Calculated properties

When SrHI$_{3}$O$_{9}$ [P2$_{1}$/c, monoclinic] is calculated with PBE0, the computed smallest direct band-gap energy E$_{g}$,dir is 5.50 eV.

When tetragonal rutile SnO$_{2}$ is calculated with LAK, the a-axis lattice constant is 4.798 Å and the c lattice constant is 3.229 Å. Experiment gives it a = 4.718, c = 3.161 Å (cassiterite).

We ran PET-OMat (a learned potential that was trained on PBE), at its own relaxed structure and not DFT's on In2Te3 [Imm2] and found that its ΔE$_{f}$ is -0.3 eV/atom. When In2Te3 (F-43m) is measured, the formation enthalpy is -47.4 kcal/mol, or -0.411 eV/atom (298 K, combustion calorimetry).

We ran RPBE on Na2MnGe2Se6 [I4/mcm] and found that its ΔE$_{f}$ is -0.6 eV/atom.

We ran PBE on MgCu$_{2}$ [Fd$\bar{3}$m, cubic] and found that its a-axis lattice constant is 7.055 Å. In the lab, MgCu2 (Fd-3m) shows a = 7.03 Å (C15 (Cu2Mg type)).

When hexagonal YAlO$_{3}$ [P6$_{3}$/mmc, hexagonal] is calculated with PBEsol, the computed E$_{gap}$ is 3.6 eV.

When Cd$_{2}$SiO$_{4}$ [Fddd, orthorhombic] is calculated with vdW-DF2, Reuss's bound, as under hydrostatic pressure, the B$_{0}$ is 98 GPa. In the lab, it shows a bulk modulus of 119.5 GPa (thenardite structure, high-pressure structure refinement).

We ran vdW-DF-cx on CsCl-type CsAu [Pm-3m] and found that its a-axis lattice constant is 4.182 Å. Experiment gives it a = 4.262 Å (diffraction).